Formula, Symmetry, measured, Method, Remark, Result
ZnBe2S3, Fdd2, -, r²SCAN, -, calculated lowest direct bandgap 3.55 eV
VAsO4, Pbcn, -, r2SCAN+rVV10, -, calculated lowest direct bandgap 2.86 eV
Mg₂Cd₃Se₅, I4̄m2, -, HSE06, -, calculated lowest direct bandgap 2.25 eV
Bi2Si2O7, C2/m, -, HSE06, -, calculated lowest direct bandgap 3.53 eV; calculated band gap in the presence of spin-orbit coupling 2.98 eV
Zr₃TeCl₇, P3m1, -, HSE06, -, calculated lowest direct bandgap 1.83 eV; calculated band gap in the presence of spin-orbit coupling 1.11 eV
Pd2P2O7, C2/c, -, HSE06, -, calculated lowest direct bandgap 2.96 eV; calculated band gap in the presence of spin-orbit coupling 2.85 eV
1:2 ordered perovskite barium calcium tantalate, -, -, HSE06, -, calculated lowest direct bandgap 5.05 eV; volumetric mass density 7.23 g/cm3; energy above the convex hull of competing phases -63 meV per atom
AgPS, I4̄, -, HSE06, -, calculated lowest direct bandgap 2.40 eV; calculated band gap in the presence of spin-orbit coupling 2.17 eV
Zn₂GeSiN₄, P2₁, -, HSE06, -, calculated lowest direct bandgap 4.13 eV; calculated band gap in the presence of spin-orbit coupling 4.13 eV
praseodymium borate, Pnma, -, HSE06, 4f levels left out, calculated lowest direct bandgap 6.36 eV; calculated band gap in the presence of spin-orbit coupling 6.35 eV
anhydrite (CaSO4), Cmcm, -, HSE06, -, calculated lowest direct bandgap 8.70 eV
Gd2GeO5, P21/c, -, HSE06, -, calculated lowest direct bandgap 5.63 eV; calculated band gap in the presence of spin-orbit coupling 5.62 eV
K2SrTa2O7, I4/mmm, "band gap = 3.8 eV (powder, diffuse reflectance)", HSE06, -, calculated lowest direct bandgap 4.09 eV; calculated band gap in the presence of spin-orbit coupling 3.60 eV
D-type erbium disilicate, -, -, HSE06, 4f levels left out, calculated lowest direct bandgap 6.79 eV; calculated band gap in the presence of spin-orbit coupling 6.72 eV
strontium magnesium fluoride, Cmc2₁, -, HSE06, -, calculated lowest direct bandgap 9.23 eV
Ga₅As₃Te₃, Pmm2, -, HSE06, -, calculated lowest direct bandgap 0.36 eV
Pr₃ErO₆, R3̄, -, HSE06, 4f levels left out, calculated lowest direct bandgap 5.50 eV
orthorhombic indium monosulfide, -, "smallest direct gap = 2.58 eV (orthorhombic, single crystal, 10 K, optical absorption), density = 5.18 g/cm³", HSEsol, -, calculated lowest direct bandgap 2.48 eV; volumetric mass density 5.18 g/cm3; energy above the convex hull of competing phases -42 meV per atom
Mg(BF₄)F, C2/c, -, HSE06, -, calculated lowest direct bandgap 10.05 eV
SrPt₄As₆, C2/c, -, r²SCAN, -, calculated lowest direct bandgap 0.33 eV
Ga₂AlN₃, Cmc2₁, "Ga2AlN3 (alloy, P63mc): band gap = 4.09 eV (film, photoluminescence peak)", HSE06, -, calculated lowest direct bandgap 4.00 eV; calculated band gap in the presence of spin-orbit coupling 4.00 eV
GeF2, P212121, -, HSE06, -, calculated lowest direct bandgap 5.60 eV; calculated band gap in the presence of spin-orbit coupling 5.20 eV
chalcopyrite silver aluminium telluride, -, "band gap = 2.27 eV, band gap = 2.2 eV (chalcopyrite)", HSE06, -, calculated lowest direct bandgap 2.12 eV; calculated band gap in the presence of spin-orbit coupling 1.92 eV
Ba₆Y₂Al₄O₁₅, P2/c, -, HSE06, -, calculated lowest direct bandgap 5.55 eV
hexagonal samaria, P3̄m1, "Sm2O3 (cubic bixbyite, Ia-3): band gap = 4.81 eV (powder, diffuse reflectance)", HSE06, 4f levels left out, calculated lowest direct bandgap 5.91 eV
K2Pb3(CO3)3F2, P63/mmc, -, HSE06, -, calculated lowest direct bandgap 5.02 eV
gallium(II) selenide, Pnnm, "GaSe (2H epsilon layered hexagonal, P-6m2): smallest direct gap = 2.02 eV (300 K, optical absorption); GaSe (phase not stated): band gap = 2.05 eV (298 K)", HSE06, -, calculated lowest direct bandgap 2.31 eV; calculated band gap in the presence of spin-orbit coupling 1.93 eV
Cu₂HgSnTe₂S₂, Fmm2, -, HSE06, -, calculated lowest direct bandgap 0.29 eV; calculated band gap in the presence of spin-orbit coupling 0.21 eV
CuTaO3, C2/m, "CuTaO3 (R-3c): band gap = 2.23 eV (powder, diffuse reflectance)", HSEsol, -, calculated lowest direct bandgap 3.00 eV; calculated band gap in the presence of spin-orbit coupling 2.91 eV; volumetric mass density 7.10 g/cm3; energy above the convex hull of competing phases 30 meV per atom
strontium fluorosilicate, R3̄m, -, HSE06, -, calculated lowest direct bandgap 10.19 eV; calculated band gap in the presence of spin-orbit coupling 10.19 eV
Hg3BeSe4, I-42m, -, HSE06+D3, -, calculated lowest direct bandgap 0.89 eV; calculated band gap in the presence of spin-orbit coupling 0.76 eV; volumetric mass density 7.85 g/cm3; energy above the convex hull of competing phases 21 meV per atom
Zn2GeO4, P4122, Zn2GeO4 (R-3): band gap = 4.68 eV, HSE06, -, calculated lowest direct bandgap 3.72 eV; calculated band gap in the presence of spin-orbit coupling 3.70 eV